Computed values

When tetragonal ordered Sc₀.₅In₀.₅N (I4₁/amd) is calculated with PET-OMAD-S+D3(BJ) (machine-learned potential), the atomic volume is 11.6 Å^3/atom.

When trigonal RuSeF (P3m1) (constrained to the RuSF lattice) is calculated with rVV10, the N(E) within ~0.2 eV of E_F is 0.838 states/eV per atom, the average Fermi velocity is 1.245 10⁵ m/s, the spin polarisation near the Fermi level is -97.00 % and the largest local magnetic moment (spin contribution) is 0.858 μ_B.

We ran DFT-PBEsol on Ba3V2O8 (R-3m) (at 8 GPa) and found that its ε(0) is 18.1. In experiments on Ba3V2O8 (R-3m) at ambient pressure, the static permittivity is 11 (ceramic, at microwave frequency).

We ran DFT-PBEsol on MgTa2O6 (Amm2) and found that its frequency of the lowest Γ-point optical mode (negative values denote imaginary frequencies) is 59.37 cm-1, its average high-frequency dielectric constant is 2.914 and its zero-frequency electronic refractive index (directional average) is 1.707. Measurements on MgTa2O6 (P42/mnm) find a refractive index of 2.18 (along c, direct focusing in a polarizing microscope).

We ran DFT-HSE06 on rhombohedral ZnK₂Cs₂P₂ (R3̄m) (+1.5% biaxial strain in (112̄0), no Poisson relaxation) and found that its calculated lowest direct bandgap is 1.776 eV.

When hexagonal SnTi₂ (P6₃/mmc) is calculated with DFT-r2SCAN (remark: doubtful), the N(E) within ~0.2 eV of E_F is 0.438 states/eV per atom.

When triclinic AlGaIn₂Sb₂P₂ (P1) is calculated with DFT-PBEsol (remark: doubtful), the average high-frequency dielectric constant is 13.53 and the zero-frequency electronic refractive index (directional average) is 3.678.

We ran DFT-PBEsol on tetragonal Cu₄FeS₄ (I4̄2m) and found that its N(E) within ~0.2 eV of E_F is 0.340 states/eV per atom, its spin polarisation near the Fermi level is 87.40 % and its largest local magnetic moment (spin contribution) is 2.898 μ_B.

We ran r²SCAN+SOC on tetragonal AuAg₂Y₂Ca (I4mm) and found that its atomic volume is 23.8 Å^3/atom.

When Zr2BC (Amm2) is calculated with rev-vdW-DF2, the atomic volume is 12.8 Å^3/atom.

We ran TASK on rhombohedral ordered Mg₀.₈Zn₀.₂Se (R3̄m) and found that its CBM effective mass is 0.37 mₑ.

We ran r²SCAN+SOC on epsilon-Cu3Sn (Pmmn) (+1.6% biaxial strain in the (001) plane, other dimensions held) and found that its N(E) within ~0.2 eV of E_F is 0.261 states/eV per atom, its elastic strain energy is 6.059 meV atom⁻¹ and its average in-plane stress (σ_xx + σ_yy)/2 (tensile > 0) is 4.166 GPa.

When rhombohedral ordered AlP₀.₈Sb₀.₂ (R3m) (+1% biaxial strain in (0001), no Poisson relaxation) is calculated with DFT-r2SCAN, the nearest-neighbor distance averaged over all atoms is 2.402 Å, the minimum distance from Sb to its nearest neighbors is 2.565 Å and the first-shell Sb bond distance (max.) is 2.662 Å.

We ran DFT-PBEsol on trigonal Mg₂SrAs₂ (P3̄m1) (+3% [0001] uniaxial strain) and found that its a is 4.375 Å, its cell length c is 7.563 Å, its D_calc is 3.789 g/cm^3, its nearest-neighbor distance averaged over all atoms is 2.771 Å, its minimum distance from As to its nearest neighbors is 2.662 Å and its first-shell As bond distance (max.) is 2.766 Å.

When hexagonal ordered Sn₀.₅Ge₀.₅ (P6₃mc) (-1% [0001] uniaxial strain) is calculated with DFT (LDA), the N(E) within ~0.2 eV of E_F is 0.044 states/eV per atom.

When monoclinic ordered Hf₀.₅Zr₀.₅S₂ (C2/c) is calculated with rVV10 (remark: without LO-TO splitting), the highest phonon wavenumber at q = 0 (without LO–TO splitting) is 317 cm-1.

We ran DFT-PBEsol on rhombohedral AlGa₃InP₅ (R3m) (constrained to the InGa₃AlAs₅ lattice) and found that its frequency of the lowest Γ-point optical mode (negative values denote imaginary frequencies) is 49.86 cm-1.

When tetragonal RbKO (P4/nmm) is calculated with revPBE0, the calculated electronic band gap is 3.52 eV.

We ran DFT-r2SCAN on triclinic TaSn₂Sb₃O₁₂ (P1) and found that its E_f is -1.78 eV/atom.

We ran RPA@r²SCAN on trigonal Ir₂LaSrP₂ (P3̄m1) and found that its E_f is -0.97 eV/atom.

We ran PET-OMat-S (machine-learned potential) on monoclinic SnCaCu₂Se₃S (Cm) and found that its atomic volume is 25.4 Å^3/atom.

When tetragonal Ti₂Y₂GeSi (P4mm) is calculated with DFT-r2SCAN, the atomic volume is 20.8 Å^3/atom.

When trigonal Sn₂HfSc₃C₂ (P3m1) is calculated with DFT-r2SCAN, the E_f is -0.86 eV/atom.

When orthorhombic Al₂BiLaO₆ (Imm2) is calculated with TASK (remark: doubtful), the harmonic average of the effective mass of holes over crystal directions is 1.402 mₑ.

We ran GAM on tetragonal Al₂Ru (I4/mmm) (-1.5% [110] uniaxial strain) and found that its elastic strain energy is 3.786 meV atom⁻¹ and its uniaxial normal stress (compression negative) is -5.416 GPa.

When tetragonal GeSi₂ (I4̄m2) is calculated with DFT (LDA), the atomic volume is 20.5 Å^3/atom.

When triclinic Rb₂SiSe₃ (P1̄) is calculated with MACE-MPA-0 (machine-learned potential) (remark: doubtful), the atomic volume is 34.7 Å^3/atom.

When hexagonal scandium polonide (ScPo) (P6₃/mmc) is calculated with DFT-HSE06, the frequency of the lowest Γ-point optical mode (negative values denote imaginary frequencies) is 89.68 cm-1.

When rhombohedral NiSrF₆ (R3̄m) (-1.5% biaxial strain parallel to (112̄0)) is calculated with DFT-PBEsol, the elastic strain energy is 1.987 meV atom⁻¹ and the average in-plane stress (σ_xx + σ_yy)/2 (tensile > 0) is -1.839 GPa.

When orthorhombic ZnY₂Sb (Amm2) is calculated with PET-OMAD-S (machine-learned potential), the frequency of the lowest Γ-point optical mode (negative values denote imaginary frequencies) is 71.58 cm-1.

When orthorhombic Nb₂VTiO₈ (Immm) is calculated with PBEsol+SOC, the N(E) within ~0.4 eV of E_F is 0.484 states/eV per atom, the largest local magnetic moment (spin contribution) is 1.842 μ_B and the maximum on-site orbital magnetic moment (absolute value) is 0.051 μ_B.

When SrZn2N2 (P-3m1) is calculated with DFT-PBEsol, the E_f is -0.39 eV/atom.